According to r2SCANh, 1T-HfSe2 (space group P-3m1) has a calculated band gap of 1.31 eV. Experimentally, HfSe2 (P-3m1) has a band gap of 1.0 eV (295 K, scanning tunnelling spectroscopy).
At the MN15 level, orthorhombic AuLaSe2 (space group Pnnm) ((010) biaxial strain, ε_∥ = -4.5%, ε_⊥ = 0) shows a calculated band gap of 3.27 eV.
According to r2SCAN+D3(BJ)-ATM, monoclinic AlNbO4 (space group C2/m) (+1% biaxial strain in the (001) plane) has a calculated band gap of 4.02 eV.
At the M06 level, orthorhombic TlPS3 (space group Immm) shows a calculated band gap of 3.45 eV.
At the DFT-PBEsol level, In3Al3As2Sb4 (space group P3m1) (on the lattice of In3Al3P2Sb4) shows a calculated band gap of 0.00 eV.
According to hybrid DFT (HSE06), Sn2HfO4 (space group P42/mbc) (on the lattice of Sn2TiO4) has a calculated band gap of 2.14 eV.
According to hybrid DFT (HSE06), orthorhombic Sr5BaSi2O10 (space group Fmm2) ((001) in-plane biaxial strain of -2.4%) has a calculated band gap of 5.27 eV.
According to r2SCANh, Mg2Mn2SeTe3 (space group P-4m2) (remark: not the ground state) has a calculated band gap of 2.17 eV.
At the r2SCAN+D4 level, tetragonal InAlO2 (space group I4mm) (uniaxially strained by +2% along [110], zero transverse strain) shows a calculated band gap of 2.77 eV.
According to hybrid DFT (HSE06), tetragonal AlGaScN3 (space group I4mm) has a calculated band gap of 1.96 eV.
At the r2SCAN0 level, Pb7SnTe8 (space group Fm-3m) shows a calculated band gap of 1.50 eV.
At the HSE12s level, V4Al3 (space group I4/mmm) shows a calculated band gap of 0.00 eV.